At the r2SCAN level, SiTeS (space group C2/m, #12) shows a mean atomic volume of 32.8 Å³ per atom.

According to r2SCAN, Pt2Ni5 (space group P4/mmm, #123) has a mean atomic volume of 12.1 Å³ per atom.

According to r2SCAN, α-cristobalite GeO2 (space group P4_12_12, #92) has a mean atomic volume of 14.7 Å³ per atom. Measurements on GeO2 (P42/mnm) find a volume of 9.26 Å³/atom (diffraction).

At the r2SCAN level, Fe4Ni (space group R-3m) shows a mean atomic volume of 11.7 Å³ per atom.

At the r2SCAN+rVV10 level, InAgI4 (space group I-4, #82) shows a mean atomic volume of 40.0 Å³ per atom.

At the r2SCAN level, CdSiP2 chalcopyrite shows a mean atomic volume of 21.2 Å³ per atom.

According to r2SCAN, Sn4S5 (space group C2/m, #12) has a mean atomic volume of 26.2 Å³ per atom.

According to vdW-DF-cx, InCaSb (space group P4/nmm, #129) has a mean atomic volume of 30.1 Å³ per atom.